First-principles data

Calculations on In₂Te (P3̄m1) with PET-OMAD-S (machine-learned potential) yield a min. optical phonon freq. at Γ (imag. as negative) of 73.71 cm^-1.
Calculations on AlV₃Nb₂ (R3̄m) (+1.2% biaxial strain in the (11-20) plane) with HSE06 yield a theoretical bandgap of 0.00 eV.
With PET-OMat-S (machine-learned potential), we obtain for In₃SbTe₂ (Immm) (at 1 GPa) (remark: without LO-TO splitting) a highest-frequency Γ mode without LO–TO splitting of 114 cm^-1.
With LDA+U, we obtain for PtHgF6 (R-3) a min. optical phonon freq. at Γ (imag. as negative) of 100.3 cm^-1.
Calculations on Cd₅Rb (P6/mmm) with PET-MAD-S 1.6 (machine-learned potential) yield a min. optical phonon freq. at Γ (imag. as negative) of 57.45 cm^-1.
With r2SCAN, we obtain for Ag2Sc2SeSTe2 (P1) (on the lattice of Ag2In2SeSTe2) (remark: without LO-TO splitting) a highest-frequency Γ mode without LO–TO splitting of 335 cm^-1.
Calculations on ordered Sb₀.₅As₂.₅Ga₂ (R3m) with PBEsol yield an electronic DOS in a window of about ±0.2 eV centered on the Fermi energy of 0.357 states/eV per atom.
Calculations on Fe₆SiGe₂ (P6̄2m) with WC (remark: doubtful: it includes the strain energy of another functional's geometry) yield an E_f of -0.19 eV atom⁻¹.
Calculations on InPtRu₂ (I4/mmm) with PET-MAD-S 1.6 (machine-learned potential) yield a Voigt–Reuss–Hill shear modulus of 80.04 GPa, an E_VRH of 212.4 GPa, a c11 of 292.4 GPa, a c12 of 151.1 GPa, a c13 of 168.3 GPa and a c33 of 280.6 GPa.
With AK13, we obtain for ordered Sc₀.₅In₀.₅N (P3̄m1) a conduction-band effective mass of 0.52 m₀.
Calculations on NbScO₄ (C2/m) (+1.6% biaxial strain in the (001) plane) with MACE-MPA-0 (machine-learned potential) yield a min. optical phonon freq. at Γ (imag. as negative) of 48.05 cm^-1.
Calculations on SnAlLa (P6̄m2) with PBEsol yield an E_f of -0.63 eV atom⁻¹.
Calculations on NbRh2 (Cmcm) with PBEsol yield a Debye temperature derived from elastic moduli of 394.1 K.
Calculations on Ru₃TaSi₂ (P4/mmm) with OFR2 yield a mean atomic volume of 13.4 Å3/atom.
With PBEsol, we obtain for CdHg₄Se₂Te₃ (Imm2) an incompressibility of 45 GPa.
Calculations on AuRbKBr₃F (Pm) with PBEsol yield a min. optical phonon freq. at Γ (imag. as negative) of 46.71 cm^-1.
Calculations on Zn₂CdSe₃ (P3m1) (at 4.5 GPa) with SCAN+rVV10 yield a mean atomic volume of 22.7 Å3/atom.
With optB88-vdW, we obtain for La2CdSi (Pmmm) an E_f of -0.46 eV atom⁻¹.
With EAM (force field), we obtain for MoPt2 (Fd-3m) a mean atomic volume of 15.8 Å3/atom. Measurements on MoPt2 (Immm) find a volume of 15.06 Å³/atom (diffraction).
Calculations on TiVS2Te2 (P-6m2) with r2SCAN+rVV10 (remark: without LO-TO splitting) yield a highest-frequency Γ mode without LO–TO splitting of 366 cm^-1.
Calculations on Zn₃HgMg₂O₆ (P3m1) with SevenNet-l3i5 (machine-learned potential) yield a min. optical phonon freq. at Γ (imag. as negative) of 25.71 cm^-1.
With revTPSS, we obtain for GaRu₃Ti₂ (P4/mmm) an E_f of -0.69 eV atom⁻¹.
With PBEsol, we obtain for Cu₃Nb (P4/mmm) (remark: doubtful) a 300 K lattice-scattering resistivity along c of 30.30 uOhm cm.
With r2SCAN, we obtain for Zr₃GaSc₂N₆ (C2/m) an E_f of -1.69 eV atom⁻¹.